Calculated properties

r²SCAN predicts that BaFe2Se3 (space group No. 26) has a theoretical band gap of 1.1 eV. In the lab, BaFe2Se3 (Pnma) shows a band gap of 0.25 eV (single crystal, 300 K, optical conductivity onset from reflectivity).
HSE gives Cs3RbPb2Si2 (space group P-42c) a theoretical band gap of 1.2 eV.
HSE gives zinc blende cadmium selenide a theoretical band gap of 1.5 eV. As measured, it has a band gap of 1.7 eV (sphalerite, 300 K, direct).
HSE predicts that (ClF2)(PF6) (space group P-1) has a theoretical band gap of 5.5 eV.
r²SCANh predicts that YMg5Al9C10 (space group No. 1) has a theoretical band gap of 2.4 eV.
r²SCAN gives CsBa5Ta3Nb3O18 (space group Pmm2) a theoretical band gap of 0.0 eV.
HSE gives Cu2HgZn2Si2Te8 (space group No. 81) a theoretical band gap of 1.4 eV.
r²SCAN predicts that AgAu3O6 (space group P1) has a theoretical band gap of 0.8 eV.